Computed values

compound  symmetry  case  method  remark  result  measured
Cr2Hg4As3I3  Pm  -  GGA-PBEsol  -  ΔE_f 0.03 eV per atom  -
TiCs2BrI5  I4mm  -  GGA-PBEsol  doubtful  effective mass of electrons 1.17 m_0  -
PdFe4  I4/mmm  -  vdW-DF2  -  electronic density of states near the Fermi level (within about 0.2 eV) 0.906 states/eV per atom; DOS spin polarization near E_F -71.15 %; maximum local spin moment 2.834 μB  -
PtTaTe4  P2/m  -  rev-vdW-DF2  -  theoretical VBM–CBM gap 0.00 eV  -
TiMnSrSe4  Imma  under biaxial strain of +3% in the (001) plane  PET-OMat-S (machine-learned potential)  -  total energy per atom referenced to zero strain 9.559 meV/atom; mean biaxial stress (tension positive) 1.883 GPa  -
Hg2GeSe4  I-4  +1% biaxial strain in the (100) plane  LDA  -  total energy per atom referenced to zero strain 0.701 meV/atom; mean biaxial stress (tension positive) 0.438 GPa  -
Ni5PtFe2Mn2  P4mm  [001] axis strained uniaxially by +1%  r2SCAN+rVV10  -  magnetic moment 1.75 Bohr magnetons per atom  -
TiZr2HfS8  Amm2  -  HSEsol  -  theoretical lowest direct band-gap energy E_dir 1.990 eV  -
niobium disulphide  P-3m1  -  GFN1-xTB (tight binding)  without LO-TO splitting  highest Γ-point phonon frequency 352 cm⁻¹  NbS2 (3-layer polytype, R3m): highest zone-centre phonon 450 cm⁻¹ (Raman spectroscopy)
Sr2HfSnO6  P4/mmm  -  GGA-PBE  -  orientationally averaged effective hole mass (harmonic average) 1.279 m_0  -
Al2ScLaO6  P-3m1  +1% biaxial (10-10) strain at constant perpendicular cell length  PBE0  -  theoretical lowest direct band-gap energy E_dir 6.060 eV  -
ThTi2O6  C2/c  +1% uniaxial strain along [010], other dimensions held  r2SCAN+rVV10  -  effective mass of electrons 3.15 m_0  -
Ga4N3P  P3m1  -  GFN1-xTB (tight binding)  -  V/N 15.5 Å3/atom  -
AlN  Fm-3m  +1.6% biaxial strain in the (111) plane, other dimensions held  GGA-PBE  -  theoretical lowest direct band-gap energy E_dir 5.182 eV  AlN (F-43m): smallest direct gap 5.93 eV (film, spectroscopic ellipsometry)
GeSnO3  Amm2  -  optB88-vdW  -  min. optical phonon freq. at Γ (imag. as negative) -207.3 cm⁻¹  -
Ga4Se3S  P3m1  +1% biaxial strain in the (0001) plane  PBE+D3(BJ)  -  orientationally averaged effective hole mass (harmonic average) 0.228 m_0; total energy per atom referenced to zero strain 1.468 meV/atom; mean biaxial stress (tension positive) 1.111 GPa  -